Computed values

trigonal SrNa₂O₂ (P3̄m1, trigonal), start: r²SCAN by GW (G₀W₀@r2SCAN) → theoretical band gap 5.24 eV
triclinic VZr₅Ba₂₄O₃₆ (P1̄, triclinic) by HSE → theoretical band gap 3.00 eV
orthorhombic AgSbS (Pnma, orthorhombic) by HSE → theoretical band gap 0.76 eV
tetragonal ZnCd₂MgSe₄ (I4̄2m, tetragonal) by DD-r2SCANH with spin-orbit coupling → theoretical band gap 2.57 eV
rhombohedral Sn₄HgS₈ (R3̄m, rhombohedral) by r2SCANh → theoretical band gap 0.00 eV
monoclinic cobalt pyrophosphate (P2₁/c, monoclinic) by HSE → theoretical band gap 4.94 eV
orthorhombic zirconia (Pca2₁, orthorhombic), start: r²SCAN by GW (G₀W₀@r2SCAN) → theoretical band gap 5.82 eV; vs measured: ZrO2 (phase not stated): band gap 5.8 eV (gate oxide)
monoclinic BiTeO₃I (P2₁/c, monoclinic) by HSE → theoretical band gap 3.32 eV
Nb6OsPd (Pm-3) by r²SCAN → theoretical band gap 0.00 eV
CuAuInAlSe4 (I-4) by HSE06+D3 → theoretical band gap 1.07 eV
Sr2TmGaSe5 (Cmc21) by HSE (remark: 4f levels left out) → theoretical band gap 2.11 eV
trigonal rubidium indium molybdate (P3̄m1, trigonal) by r²SCAN → theoretical band gap 4.63 eV
NASICON-type sodium zirconium phosphate, without spin polarization by HSE → theoretical band gap 6.27 eV
triclinic Sc₃AuO₆ (P1̄, triclinic) by HSE → theoretical band gap 3.49 eV
orthorhombic InBiO₂ (Pnma, orthorhombic) by HSE → theoretical band gap 0.00 eV
ilmenite-type sodium bismuthate by QSGW → theoretical band gap 4.25 eV; vs measured: band gap 2.6 eV
orthorhombic Mo₇OsS₁₆ (Amm2, orthorhombic) by HSE → theoretical band gap 0.92 eV
rhombohedral LuLaO₂ (R3̄m, rhombohedral) by HSE → theoretical band gap 0.00 eV
cubic MgKBO₃ (P2₁3, cubic) by DD-r2SCANH → theoretical band gap 8.81 eV
triclinic BiAl₈Cd₈Sb₇Te₈ (P1, triclinic) by HSEsol → theoretical band gap 1.66 eV
Zn3SeS2 (Cc) by HSE → theoretical band gap 2.99 eV
monoclinic MoSn₃Hf₁₂O₃₂ (C2, monoclinic) by HSE → theoretical band gap 2.18 eV
rhombohedral SmBN₂ (R3̄c, rhombohedral) by HSE (remark: 4f levels left out) → theoretical band gap 3.35 eV
Rb3Br2Cl (I4/mmm) by HSE → theoretical band gap 5.64 eV